First-principles data

Compound; Symmetry; experiment; Functional; V/N [A^3/atom]
orthorhombic Ba2 Hg1 S5; Pnma, No. 62; volume = 27.67 Å³/atom (293 K, diffraction); HSE06+D3; 26.4